{"compound": "akimotoite (magnesium metasilicate)", "system": "+2% uniaxial strain along [0001], other dimensions held", "method": "r2SCAN+rVV10", "remark": "without LO-TO splitting", "highest-frequency Γ mode without LO–TO splitting [cm⁻¹]": 783, "experiment": "unstrained MgSiO3 (R-3): highest zone-centre phonon = 802 cm⁻¹ (powder, 293 K, Raman spectroscopy)"}
{"compound": "HgSeTe2Zn2", "space_group": "P3m1, trigonal", "system": "-3.6% biaxial strain in the (0001) plane, other dimensions held", "method": "PET-OMat-S (machine-learned potential)", "remark": "without LO-TO splitting", "highest-frequency Γ mode without LO–TO splitting [cm⁻¹]": 219}